DFT results

1. cadmium(II) oxide (CdO) (P4_2/mnm): DD-r²SCANH with spin-orbit coupling theoretical E_gap 1.06 eV [lab value: CdO (rock-salt, Fm-3m): band gap = 0.8 eV (298 K, indirect)]
2. Cs2NaAlAs2 (Ibam): r²SCAN+rVV10 theoretical E_gap 1.75 eV
3. CrTiO5 (P4/n): r2SCAN theoretical E_gap 1.50 eV
4. Ba2YTiO5(OH) (Cm): HSE06 theoretical E_gap 4.45 eV
5. PbGeF6 (R-3m): HSE06 theoretical E_gap 7.15 eV
6. Zn3WN4 (Pmn21): DD-r²SCANH with spin-orbit coupling theoretical E_gap 4.16 eV [lab value: band gap = 4.0 eV (powder, diffuse reflectance)]
7. CsTe2O6 (R-3m): DD-r²SCANH with spin-orbit coupling theoretical E_gap 1.82 eV [lab value: band gap = 1.36 eV (powder, diffuse reflectance)]
8. NaLiZnSe2 (Amm2): DD-r²SCANH with spin-orbit coupling theoretical E_gap 3.34 eV
9. Li4MoO5 (P-1): r²SCAN+rVV10 theoretical E_gap 3.12 eV
10. Li2AlSn4 (P4/mbm): r2SCAN theoretical E_gap 0.00 eV
11. Tl2AgScCl6 (C2/m): HSE06 theoretical E_gap 4.50 eV
12. NbS3-I (P-1): DD-r²SCANH with spin-orbit coupling theoretical E_gap 1.08 eV [lab value: band gap = 1.0 eV (photoconduction edge)]